First-principles data

Task: estimate the r2SCAN+U result for K4NpPu3O8 (R-3m).
Answer: V/N 18 Å³/atom

Q: What does r²SCAN give for TiCoRh4Zn2 (P4/mmm)?
A: The V/N is 13 Å³/atom.

Q: What does r²SCAN give for LaRuAl4Si2 (P4/mmm)?
A: The V/N is 18 Å³/atom.

Q: What does r²SCAN give for Mg3PdAl3Sn2 (P-62m)?
A: The V/N is 20 Å³/atom.

Task: estimate the r²SCAN result for TaVRu (I4mm).
Answer: V/N 15 Å³/atom

Task: estimate the r²SCAN result for Na2Cd(SO4)2·4H2O (P21/c).
Answer: V/N 10 Å³/atom
Experiment gives it a volume of 10.44 Å³/atom (298 K, diffraction).

Task: estimate the r²SCAN result for LaPdAl4Ge2 (R-3m).
Answer: V/N 20 Å³/atom

Q: What does r2SCAN+rVV10 give for TaHPo2 (R3m)?
A: The V/N is 22 Å³/atom.

Task: estimate the r²SCAN result for Y2ZrRh3 (P-3m1).
Answer: V/N 19 Å³/atom

Task: estimate the r2SCAN+rVV10 result for C10H14MnN4O8 (P-1).
Answer: V/N 9 Å³/atom
Experiment gives it a volume of 9.62 Å³/atom (100 K, diffraction).

Q: What does r2SCAN+rVV10 give for Sb2Br9 (P-3m1)?
A: The V/N is 40 Å³/atom.

Task: estimate the r²SCAN result for LiCeCu2P2 (P-3m1).
Answer: V/N 16 Å³/atom

Q: What does r²SCAN give for Ag2GeS3 (P21/c)?
A: The V/N is 22 Å³/atom.
In experiments on Ag2GeS3 (Cmc21), the volume is 22.06 Å³/atom (diffraction).

Q: What does r²SCAN give for Na15Pb4 (I-43d)?
A: The V/N is 30 Å³/atom.
Experiment gives Na15Pb4 (I-43d) a volume of 30.89 Å³/atom (diffraction).

Q: What does r²SCAN give for SrRh6SiP3 (P-6m2)?
A: The V/N is 14 Å³/atom.

Task: estimate the r2SCAN+U+rVV10 result for TiBrCl2 (Amm2).
Answer: V/N 26 Å³/atom

Q: What does r²SCAN give for LaScMgGe2 (I-4m2)?
A: The V/N is 23 Å³/atom.

Task: estimate the r²SCAN result for CsRb(N3)2 (I422).
Answer: V/N 20 Å³/atom

Q: What does r²SCAN give for Sr2CuF8 (C2/m)?
A: The V/N is 13 Å³/atom.

Q: What does r²SCAN give for LaGaGe2O7 (P21/c)?
A: The V/N is 13 Å³/atom.

Q: What does r²SCAN give for Gd2Pt (Pnma)?
A: The V/N is 26 Å³/atom.
When it is measured, the volume is 25.52 Å³/atom (diffraction).

Q: What does r²SCAN give for Eu2NiPdGa4 (Amm2)?
A: The V/N is 20 Å³/atom.

Q: What does r²SCAN give for LaCo4Ga (P-6m2)?
A: The V/N is 15 Å³/atom.

Task: estimate the r2SCAN+rVV10 result for Cs2BeTiTe4 (Fddd).
Answer: V/N 39 Å³/atom